First-principles data

Calculations on β-CuCNS (R3m) (-0.8% [11-20] uniaxial strain) with r²SCAN yield a hole mass (harmonic mean over directions) of 0.704 m_e, an energy relative to the unstrained cell of 0.173 meV/atom and a uniaxial stress, positive in tension of -0.286 GPa. Calculations on GaNbO4 (C2/m) (+0.75% uniaxial strain along [100]) with HSE06 yield a lattice constant a of 12.60 Å, a lattice constant b of 3.769 Å, a lattice constant c of 6.604 Å, a density of 5.049 g/cm³, a mean distance to the nearest neighbour of 1.876 Å and a shortest distance from O to its first shell of neighbours of 1.784 Å. As measured, GaNbO4 (C2/m) has a = 12.66, b = 3.792, c = 6.615 Å (diffraction, on the paper's own axes). Calculations on C2H6Cl5TaS (Cmc21) with r²SCAN+rVV10 yield a hole mass (harmonic mean over directions) of 6.641 m_e. With PBEsol, we obtain for Cs4Au2AsSb (Amm2) a formation energy of -0.5 eV/atom. Calculations on LuMn2Sn2 (I4/mmm) with PBEsol (remark: not the ground state) yield a density of states within about 0.2 eV of the Fermi level of 0.651 states/eV per atom, a spin polarisation near the Fermi level of -21.40 %, a largest spin moment on one atom of 2.446 μB, a magnetocrystalline anisotropy (positive for an easy axis) of 0.397 meV/atom, a magnetocrystalline anisotropy per volume (positive for an easy axis) of 3.297 MJ/m³ and an orbital moment of the most magnetic element of 0.012 μB. Calculations on Sc2Sn2O7 (C2/m) with rigid-ion Morse (force field) yield a volume of 14 Å³/atom. Calculations on chromium diarsenide (Pnn2) with HSE06 yield a largest spin moment on one atom of 2.994 μB. With r²SCAN, we obtain for Mg2CdZnTe4 (I-42m) a hole mass (harmonic mean over directions) of 0.346 m_e and an energy relative to the P-4m2 order of -3.409 meV/atom.